Formula & Space group & System & Theory & Electron affinity [eV] & experimental value \\
\hline
orthorhombic germanium monosulfide & Pnma, no. 62 & sheet, 1L & PBE0@PBE & 2.69 & GeS (Pnma): electron affinity = 4.11 eV (photoemission ionisation energy minus band gap) \\